{"compound": "Hf₂SnS₅Se", "system": "nanosheet", "method": "DFT-PBEsol", "hole eff. mass (directional harmonic avg.) [m_0]": 0.278}
{"compound": "orthorhombic Hf₃Nb₅N₈", "space_group": "Fmm2, no. 42", "system": "biaxially strained by +3% in the (001) plane", "method": "DFT-PBEsol", "V/N [Å3/atom]": 11}
{"compound": "hexagonal Ni₃Pd", "space_group": "P6̄m2, no. 187", "method": "MACE-MPA-0 (machine-learned potential)", "formation enthalpy [eV atom⁻¹]": 0.1}
{"compound": "cubic NbMnCoAl", "space_group": "F4̄3m, no. 216", "system": "biaxially strained by -0.5% in the (001) plane", "method": "PBEsol0", "remark": "doubtful: it includes the strain energy of another functional's geometry", "E_strained − E_unstrained [meV/atom]": -1.782}
{"compound": "rhombohedral MgSnN₂ (magnesium tin nitride)", "space_group": "R3̄m, no. 166", "method": "PET-OMat-S+D3(BJ) (machine-learned potential)", "remark": "without LO-TO splitting", "highest phonon wavenumber at q = 0 (without LO–TO splitting) [cm⁻¹]": 595}
{"compound": "tetragonal Mn₂FeNi", "space_group": "P4/mmm, no. 123", "method": "SevenNet-l3i5 (machine-learned potential)", "remark": "doubtful: it relaxed to a cell whose proportions differ from the given one's by over 8%", "wavenumber of the lowest-lying optical phonon at the Brillouin zone centre (negative if imaginary) [cm⁻¹]": 105.2}
{"compound": "hexagonal Ni₂Ge (dinickel germanide)", "space_group": "P6₃/mmc, no. 194", "system": "under an applied pressure of 10 GPa", "method": "MACE-MPA-0 (machine-learned potential)", "V/N [Å3/atom]": 11}
{"compound": "orthorhombic K₂Au₂I₃Cl₃", "space_group": "Fmm2, no. 42", "method": "SevenNet-0 (machine-learned potential)", "V/N [Å3/atom]": 37}
{"compound": "As", "space_group": "Pm-3m", "method": "r²SCAN+D3(BJ)", "V/N [Å3/atom]": 19, "expt.": "As (R-3m): volume = 21.33 Å³/atom (78 K, diffraction)"}
{"compound": "Zn4SSe2Te", "space_group": "P3m1", "method": "Stillinger-Weber (force field)", "Voigt–Reuss–Hill shear modulus [GPa]": 34.45, "Young's modulus E in the Hill approximation [GPa]": 91.01, "c11 [GPa]": 151.0, "c12 [GPa]": 72.43, "c13 [GPa]": 52.35, "c33 [GPa]": 117.3}
{"compound": "cubic Ge₃N₄ (germanium nitride)", "space_group": "I4̄3d, no. 220", "system": "biaxially strained by +0.75% in the (111) plane", "method": "DFT-PBEsol", "cell length a [angstrom]": 6.834, "mass density [g/cm3]": 5.700, "nearest-neighbor distance averaged over all atoms [angstrom]": 1.851, "minimum first-shell coordination distance d_min of N [angstrom]": 1.850, "longest N bond length in the first coordination shell [angstrom]": 1.857, "strain perpendicular to the (111) plane [%]": -0.338, "expt.": "unstrained Ge3N4 (hexagonal): density = 5.25 g/cm³ (powder, 298 K)"}
{"compound": "monoclinic GeSi₂", "space_group": "C2/m, no. 12", "system": "+3.6% [100] uniaxial strain, lateral dimensions fixed", "method": "GFN1-xTB (tight binding)", "wavenumber of the lowest-lying optical phonon at the Brillouin zone centre (negative if imaginary) [cm⁻¹]": 90.79}